Simulation summary

compound & symmetry & case & method & remark & result & observed \\
\hline
orthorhombic Tb3NS3 & Pnma, orthorhombic & - & HSE06 & 4f levels left out & computed band gap 2.17 eV & - \\
hexagonal Ca10Si3O24S3F2 (11-20) & P-6, hexagonal & - & r2SCAN & may be polar & γ_surf 0.99 J m-2 & - \\
monoclinic Mg5Au4Ge (magnesium gold germanide) & C2/m, monoclinic & - & r2SCAN & - & net spin moment 0.00 μ_B/atom & - \\
tetragonal CdBe4Te5 (cadmium beryllium telluride) & I-4, tetragonal & - & DD-r2SCANH with spin-orbit coupling & - & DD-r²SCANH direct–fundamental gap difference Eg,dir − Eg 0.67 eV & - \\
orthorhombic intermetallic Ba5Ag6 & Cmmm, orthorhombic & - & r2SCAN & - & bulk modulus B 24 GPa & - \\
hexagonal ScAl2B6 (scandium aluminum boride) & P6/mmm, hexagonal & (10-11)-oriented surface & r2SCAN & - & vacuum work function 4.21 eV & - \\
monoclinic TlBSe3 & Cc, monoclinic & - & r2SCAN & - & modulus of elasticity in shear 10 GPa; Young modulus 26 GPa & - \\
orthorhombic intermetallic LaRuGa2 & Pnma, orthorhombic & v_Ga⁰, Ga-rich conditions & r2SCAN & - & formation enthalpy 1.88 eV & - \\
CrB-type AlHf (001) & Cmcm, orthorhombic & - & r2SCAN & - & vacuum work function 3.94 eV & - \\
orthorhombic CaMg2Sc2O6 (calcium magnesium scandium oxide) & Cmcm, orthorhombic & ion: Cu, by: interstitial, directions: 1 & a search for hops corrected in HSE06 (with a learned potential, which alone relaxed some or all structures) & - & Em (Cu_i, lowest-barrier path, HSE06) 1.915 eV & - \\
cubic Au3HfTe4 (gold hafnium telluride) & P-43m, cubic & - & r2SCAN & - & bulk modulus B 27 GPa & - \\
monoclinic InGaSnO5 (indium gallium tin oxide) & P2/m, monoclinic & - & TASK & - & computed smallest vertical gap minus fundamental gap at the TASK level 0.00 eV & - \\
tetragonal BaLa2ZnO5 (barium lanthanum zinc oxide) & I4/mcm, tetragonal & - & HSE06 & - & computed Eg (direct) 4.94 eV; computed fundamental gap including spin–orbit effects 4.61 eV; density 6.76 g/cm3; decomposition energy (negative if stable) 11 meV atom⁻¹ & optical gap 4.7 eV (roughly, from a Tauc plot for an indirect gap, at an unstated temperature, by diffuse reflectance, on a powder) \\
cubic Hg3BeTe4 (mercury beryllium telluride) & P-43m, cubic & - & r2SCAN+rVV10 & no self-trapped carrier was found & self-trapped hole (STH) binding energy 0.00 eV & - \\
orthorhombic Cs2ZnTe2 (cesium zinc telluride) & Ibam, orthorhombic & - & r2SCAN & - & V/N 43.4 Å3/atom & - \\
tetragonal ordered Mg0.8Hg0.2S & I-4, tetragonal & - & r2SCAN+U, scaled to measurement & - & r²SCAN+U emission energy Eem of Mn²⁺ 2.24 eV & - \\
Ag8Bi7TiF32 & I4/mmm & - & r2SCAN0 & - & computed band gap 4.07 eV & - \\
antiperovskite NiFe3N & - & - & r2SCAN+rVV10 & - & net spin moment 1.77 μ_B/atom & saturation moment per atom 1.44 μB \\
orthorhombic MgSiN2 (210) & Pna21, orthorhombic & - & r2SCAN+rVV10 & may be polar & γ_surf 2.52 J m-2 & - \\
orthorhombic NbNiTe5 (niobium nickel telluride) & Cmcm, orthorhombic & - & r2SCAN+rVV10 & - & V/N 26.6 Å3/atom & - \\
monoclinic Cu2B2Te3Se & C2, monoclinic & - & the study of doping limits (r2SCAN, against HSE06's band edges) & - & CBM energy minus n-type Fermi-level pinning energy 1.62 eV; p-type Fermi level limit above Ev -1.10 eV & - \\
monoclinic InNaSi2O6 & C2/c, monoclinic & - & r2SCAN & - & density 4.13 g/cm3; decomposition energy (negative if stable) -23 meV atom⁻¹; energy of cohesion 5.62 eV/atom & density 4.13 g/cm³ (pyroxene, calculated from X-ray cell) \\
tetragonal Sr3Al2O6 (strontium aluminum oxide) & I4/mmm, tetragonal & - & a calculation of effective masses (r2SCAN on HSE06's structure, without spin-orbit coupling) & - & m*_DOS,e 0.69 m_0; density of states effective mass of holes mdh 2.19 m_0; average hole effective mass 1.15 m_0; smallest vertical gap to the next band up among states near the conduction band edge 1.62 eV; lightest principal electron mass 0.55 m_0; m*e along the heaviest axis 1.31 m_0 & - \\
monoclinic Ge64O & Cm, monoclinic & spin-paired calculation & r2SCAN+rVV10 & - & V/N 22.4 Å3/atom & - \\